Computed values

3C-AlN
functional: G0W0 with the Bethe-Salpeter equation (from r2SCAN)
remark: estimated for the indirect exciton, with the direct one at 6.08 eV
calculated optical gap by G0W0 and the Bethe-Salpeter equation: 5.13 eV
expt.: band gap = 5.34 eV (zincblende)

Zn$_{3}$(AsO$_{4}$)$_{2}$ (P2$_{1}$/c)
functional: HSE
volume: 14 Å³ per atom
expt.: volume = 13.25 Å³/atom (diffraction)

Ca2Au2Bi (Cmmm)
functional: r2SCAN+rVV10
bulk modulus: 57 GPa

Ti8C3N2 (C2/m), (20-1) surface
functional: r²SCAN
adsorption energy of whole H2O in r2SCAN: -0.95 eV

La$_{5}$AsS$_{4}$ (C2/m)
functional: r2SCAN+rVV10
net magnetic moment: 0.0 μB per atom

Fe$_{3}$O$_{2}$(O$_{2}$)$_{3}$ (R$\bar{3}$m)
functional: r²SCAN
density: 4.22 g/cm³
energy above competing phases: 312 meV/atom
cohesive energy: 4.19 eV/atom
states at Fermi level: 0.21 per eV per atom

HoCo2Ga3 (Cmcm)
functional: r²SCAN
bulk modulus: 114 GPa

YZrGa3 (Cmcm), face: (0 1 0)
functional: r²SCAN
surface energy of the lowest termination of (010): 1.05 J/m²
work function of the lowest termination of (010): 2.68 eV

CrV$_{2}$O$_{5}$ (C2/c)
functional: r²SCAN
formation energy: -2.6 eV per atom

Na$_{4}$TeO$_{5}$ (P$\bar{1}$), neutral oxygen vacancy defect ($\mathrm{Vac_{O}}$)
functional: r²SCAN
change of the net moment by a vacancy: 0.00 μB

Ag$_{6}$GeO$_{4}$(SO$_{4}$) (I4$_{1}$/amd), neutral oxygen vacancy defect ($\mathrm{Vac_{O}}$), O-rich chemical potentials
functional: r²SCAN
formation energy: 1.9 eV

BaSrSiS4 (P21/m)
functional: HSE
calculated least direct gap: 4.00 eV
calculated band gap with spin-orbit coupling: 3.88 eV
density: 3.47 g/cm³
energy above competing phases: -14 meV/atom

Ca$_{3}$UO$_{6}$ (R$\bar{3}$)
functional: HSE
volume: 15 Å³ per atom
expt.: Ca3UO6 (P21): volume = 14.16 Å³/atom (diffraction)

tetragonal AgInS$_{2}$
functional: r²SCAN
volume: 25 Å³ per atom
expt.: volume = 24.16 Å³/atom (diffraction)

MgFe$_{2}$PdO$_{6}$ (R3)
functional: r²SCAN
formation energy: -1.6 eV per atom

A15 Nb$_{3}$Si(310) surface (Pm$\bar{3}$n)
functional: r²SCAN
work function: 4.0 eV

Al2SbAs (I-42d), In on Al's site
functional: the study of a defect (r2SCAN+rVV10, against HSE06's band edges)
defect's formation energy in mid-gap, under the growth that favours it: 0.26 eV

As$_{2}$S$_{3}$ (P$\bar{1}$)
functional: HSE06+D3
formation energy: -0.1 eV per atom
expt.: As2S3 (α, orpiment, P21/c): formation enthalpy = -85.8 kJ/mol (298.15 K)

HfGeTe4 (Cmc21)
functional: r2SCAN+rVV10
density: 7.11 g/cm³
energy above competing phases: -14 meV/atom
cohesive energy: 3.99 eV/atom
expt.: density = 7.35 g/cm³ (orthorhombic, 113 K, X-ray density)

Ba$_{3}$BiO (Pm$\bar{3}$m)
functional: r2SCAN+rVV10
volume: 32 Å³ per atom

ScHfN$_{2}$ (R$\bar{3}$m), dilute solid solution of tin
functional: r²SCAN
heat of solution of Sn: 3.87 eV
heat of solution of Sn at saturation: 3.87 eV
change of volume by one atom of Sn: 1.7 Å³

Hf$_{4}$Zr$_{6}$Ga$_{3}$Sb$_{3}$ (P$\bar{6}$2m)
functional: r²SCAN
density: 9.06 g/cm³
energy above competing phases: 49 meV/atom
cohesive energy: 5.40 eV/atom
states at Fermi level: 0.46 per eV per atom

Zr$_{7}$SiO$_{16}$(101) surface (P1)
functional: r²SCAN
surface energy: 1.1 J/m²

Na$_{4}$Ge$_{2}$Te$_{5}$ (P$\bar{1}$)
functional: r2SCAN+rVV10
net magnetic moment: 0.0 μB per atom